Computed values

Compound; Method; Atomic volume [Å³ per atom]; experiment
berlinite-type gallium orthophosphate; DFT-LDA; 12.3; volume 12.74 Å³/atom (293 K, diffraction)